| crystal | symmetry | system | theory | remark | result | measured |
|---|---|---|---|---|---|---|
| dinickel boride | #140 | Al$_{B}$ defect, 25% Al-doped | GGA-PBEsol | doubtful: the k-mesh, or the interpolation on it, may be too coarse | density of states within about 0.4 eV of the Fermi level 0.668 states/eV per atom | - |
| Ti$_2$NbMoSe$_8$ | #1 | S$_{Se}$ defect (site 1 of 4), 1 in every 32 substituted | HSE06+D3(BJ) | - | density of states within about 0.4 eV of the Fermi level 0.235 states/eV per atom | - |
| CuAl2-type iron distannide | - | - | GGA-PBEsol | not the ground state | density of states within about 0.4 eV of the Fermi level 0.642 states/eV per atom; spin polarisation near the Fermi level -32.86 %; largest spin moment on one atom 1.511 μB | ordered moment 1.7 μB (for Fe, at 5 K) |
| Hf$_6$MnVN$_2$ | #38 | - | r2SCAN+rVV10 | - | density of states within about 0.4 eV of the Fermi level 0.579 states/eV per atom; spin polarisation near the Fermi level -14.10 %; largest spin moment on one atom 3.629 μB | - |
| La$_5$Rh$_2$Au | #69 | Au$_{Rh}^{0}$ defect (site 1 of 2), periodic cell with 32 atoms | r2SCAN meta-GGA | - | density of states within about 0.4 eV of the Fermi level 1.042 states/eV per atom | - |
| TiPt$_8$ | #139 | Lu$_{Pt}$ defect (next to 10 Pt and 2 Ti), 1 in every 24 substituted | r2SCAN+SOC | - | density of states within about 0.4 eV of the Fermi level 0.700 states/eV per atom | - |
| Sn$_4$Cd$_2$Te$_3$S$_3$ | #38 | - | OFR2 | - | density of states within about 0.4 eV of the Fermi level 0.157 states/eV per atom | - |
| Zr$_3$PdZn$_8$ | #8 | V$_{Zr}^{0}$ defect (next to 3 Pd, 12 Zn and 1 Zr), periodic cell with 36 atoms | GGA-PBEsol | - | density of states within about 0.4 eV of the Fermi level 0.604 states/eV per atom | - |
| SrZrCu$_{10}$ | #47 | H$_{i}^{0}$ defect, periodic cell with 24 atoms | vdW-DF-cx | - | density of states within about 0.4 eV of the Fermi level 0.488 states/eV per atom | - |
| Mg$_3$Ag$_7$Ga$_2$ | #139 | V$_{Mg}^{0}$ defect (12-fold site), periodic cell with 24 atoms | GGA-PBEsol | - | density of states within about 0.4 eV of the Fermi level 0.290 states/eV per atom | - |
| InBi | P4/nmm | Co substituting for In, 1 in 16 | HSE06 hybrid DFT | - | density of states within about 0.4 eV of the Fermi level 0.373 states/eV per atom | - |
| CaAu$_2$Al | #166 | Zr$_{Ca}$ defect, 1 in every 8 substituted | GGA-PBEsol | - | density of states within about 0.4 eV of the Fermi level 0.425 states/eV per atom | - |
| Pd$_4$CuIn$_3$ | #123 | Cd$_{Pd}$ defect (8-fold site), 1 in every 16 substituted | GGA-PBEsol | - | density of states within about 0.4 eV of the Fermi level 0.337 states/eV per atom | - |
| B2 ruthenium monoaluminide | - | Mo$_{Ru}$ defect, 1 in every 16 substituted | MS1 | - | density of states within about 0.4 eV of the Fermi level 0.609 states/eV per atom | - |
| InAlBSb$_3$ | #44 | V$_{In}^{0}$ defect, periodic cell with 30 atoms | HISS | - | density of states within about 0.4 eV of the Fermi level 0.172 states/eV per atom | - |
| In$_5$Se$_6$ | #12 | - | r2SCAN meta-GGA | - | density of states within about 0.4 eV of the Fermi level 0.228 states/eV per atom | - |
| NbFeNiGa | #119 | V$_{Ni}^{0}$ defect, periodic cell with 32 atoms | mBEEF | - | density of states within about 0.4 eV of the Fermi level 0.525 states/eV per atom | - |
| Ag$_9$Ga$_2$Sn | #123 | Pd$_{Ag}$ defect (site 2 of 4), 1 in every 18 substituted | r2SCAN meta-GGA | doubtful | density of states within about 0.4 eV of the Fermi level 0.331 states/eV per atom | - |
| Co$_3$Ni$_5$Cu$_2$ | #156 | Pt$_{Ni}$ defect (site 2 of 5), 20% Pt-doped | r2SCAN meta-GGA | - | density of states within about 0.4 eV of the Fermi level 0.913 states/eV per atom; spin polarisation near the Fermi level -68.90 %; net spin moment of the cell 8.717 μB; largest spin moment on one atom 2.109 μB | - |
| W3Mo3Ni2 | P4mm | - | optB86b-vdW | - | density of states within about 0.4 eV of the Fermi level 0.867 states/eV per atom | - |
| MnFeAu$_4$Pd$_3$ | #8 | - | TASK | - | density of states within about 0.4 eV of the Fermi level 0.434 states/eV per atom; spin polarisation near the Fermi level -36.43 %; largest spin moment on one atom 4.360 μB | - |
| Ru$_2$B$_3$ | #194 | Fe$_{Ru}$ defect, 1 in every 16 substituted | BEEF-vdW | - | density of states within about 0.4 eV of the Fermi level 0.248 states/eV per atom | - |
| Ca$_9$In$_3$N$_2$ | #164 | V$_{N}^{0}$ defect, periodic cell with 28 atoms | r2SCAN meta-GGA | - | density of states within about 0.4 eV of the Fermi level 0.784 states/eV per atom | - |
| Y$_2$Cu$_3$InGa$_4$ | #115 | Cu$_{i}^{0}$ defect, periodic cell with 30 atoms | GGA-PBEsol | - | density of states within about 0.4 eV of the Fermi level 0.337 states/eV per atom | - |
| TaW$_3$S$_2$Se$_6$ | #25 | - | rVV10 | - | density of states within about 0.4 eV of the Fermi level 0.351 states/eV per atom | - |
| BaCaSr$_2$Cd$_4$ | #6 | - | r2SCAN meta-GGA | - | density of states within about 0.4 eV of the Fermi level 0.812 states/eV per atom; energy of mixing from BaSrCd2 and CaSrCd2 in the R3m structure 2.917 meV/atom | - |
| YbFe2 | P63/mmc | Co substituting for Fe (site 1 of 2), 12.5% Co | r2SCAN meta-GGA | 4f moments left out | density of states within about 0.4 eV of the Fermi level 0.915 states/eV per atom; spin polarisation near the Fermi level -62.51 %; net spin moment of the cell 16.87 μB; largest spin moment on one atom 2.444 μB | - |
| ScFe$_5$Ga$_7$ | #8 | - | r2SCAN+rVV10 | - | density of states within about 0.4 eV of the Fermi level 0.428 states/eV per atom; spin polarisation near the Fermi level -17.15 %; largest spin moment on one atom 2.706 μB | - |
| A15 triniobium germanide | - | Re$_{Nb}$ defect, 1 in every 24 substituted | r2SCAN+SOC | - | density of states within about 0.4 eV of the Fermi level 0.942 states/eV per atom | - |
| Ca$_6$Ta$_6$W$_2$N$_{15}$Cl | #160 | - | HSE06 hybrid DFT | - | density of states within about 0.4 eV of the Fermi level 0.316 states/eV per atom | - |
| Hf$_2$GaC | #160 | Hf$_{Ga}^{0}$ defect, periodic cell with 28 atoms | GGA-PBEsol | - | density of states within about 0.4 eV of the Fermi level 0.461 states/eV per atom | - |
| CuIrCl$_6$ | #12 | - | rVV10 | - | density of states within about 0.4 eV of the Fermi level 0.658 states/eV per atom; spin polarisation near the Fermi level -27.28 %; largest spin moment on one atom 0.473 μB | - |